Calculated properties

| Formula | Symmetry | Functional | Result | expt. |
|---|---|---|---|---|
| monoclinic InNa3S3 | C2/c | HSE06 hybrid DFT | valence-band N_v*K* at the HSE06 level 0.8; m_h* in the lightest direction (HSE06) 1.50 m_0; m_h* in the heaviest direction (HSE06) 4.42 m_0; smallest HSE06 direct gap between the top two valence bands near the band edge 0.05 eV; assured HSE06 complexity factor for holes 0.8; assured m*_DOS,h (HSE06) 2.22 m_0 | - |
| rock-salt SrO | Fm-3m | r²SCAN+rVV10 | volume per atom 17.0 Å³ per atom | volume = 17.19 Å³/atom (298 K, diffraction) |